First-principles data

Ni<sub>2</sub>PdCuIn<sub>8</sub> (P422) | GGA-PBEsol (remark: doubtful) | Hill-averaged shear modulus G<sub>H</sub> 24.74 GPa | Young's modulus (Voigt–Reuss–Hill average) 67.98 GPa | elastic stiffness constant C<sub>44</sub> 23.98 GPa | Poisson's ratio ν<sub>H</sub> in the Hill approximation 0.374
LiNbFeSn (F-43m), -0.5% biaxial strain in the (001) plane | r2SCANh | calculated band gap 1.31 eV
Ti10Zn8GaGe (I4/mmm) | GGA-PBEsol | formation energy from the elements -0.28 eV per atom
C<sub>2</sub>H<sub>7</sub>N<sub>3</sub>O<sub>2</sub> (P-1), (010) biaxial strain, ε = -1.2% | MACE-MPA-0+D3(BJ) (machine-learned potential) | energy difference ΔE with respect to the unstrained lattice 0.327 meV atom⁻¹ | avg. in-plane stress (+ = tension) -0.524 GPa
Ti<sub>3</sub>Ru<sub>2</sub>Ir (I4/mmm), (001) biaxial strain, ε = +1.2% | CHGNet 0.3.0 (machine-learned potential) | energy difference ΔE with respect to the unstrained lattice 1.369 meV atom⁻¹ | avg. in-plane stress (+ = tension) 1.226 GPa
LiH<sub>3</sub>N<sub>3</sub>C<sub>3</sub>O<sub>3</sub>Cl (R3m) | GGA-PBEsol | lattice parameter along the a axis 7.704 Å | calculated density 1.736 g cm⁻³ | nearest-neighbor distance averaged over all atoms 1.262 Å [experiment: a = 7.708, c = 9.448 Å (synchrotron powder X-ray diffraction)]
GdSn3 (P4/mmm), -1.5% uniaxial strain along [110] | HSE | net magnetization 0.00 μ_B/atom
Ag<sub>2</sub>ZnSiS<sub>2</sub>Te<sub>2</sub> (Cm) | PET-MAD-S 1.6 (machine-learned potential) | Hill-averaged shear modulus G<sub>H</sub> 17.32 GPa | Young's modulus (Voigt–Reuss–Hill average) 46.58 GPa | frequency of the highest optical mode at Γ in the computed cell 463.4 cm⁻¹ | relative energy E<sub>rel</sub> (reference: Fmm2 ordering) -15.18 meV atom⁻¹ | Poisson's ratio ν<sub>H</sub> in the Hill approximation 0.345 | longitudinal sound speed in the polycrystalline material 3.731 km s⁻¹
MoIr<sub>8</sub> (I4/mmm) | vdW-DF-cx | mean density of states in a window of roughly ±0.2 eV centred on E<sub>F</sub> 0.782 states/eV per atom
cubic spinel germanium(IV) nitride | BLYP+D3(BJ) | m<sub>e</sub>* 0.15 mₑ
CsTlIn<sub>2</sub>Cl<sub>4</sub> (P2/m) | r²SCAN | compression modulus 20 GPa
C15 ZrFe<sub>2</sub> (Fd-3m), (001) plane strained biaxially by -1.5%, remaining dimensions unchanged | SevenNet-0 (machine-learned potential) | energy difference ΔE with respect to the unstrained lattice 6.910 meV atom⁻¹ | avg. in-plane stress (+ = tension) -5.260 GPa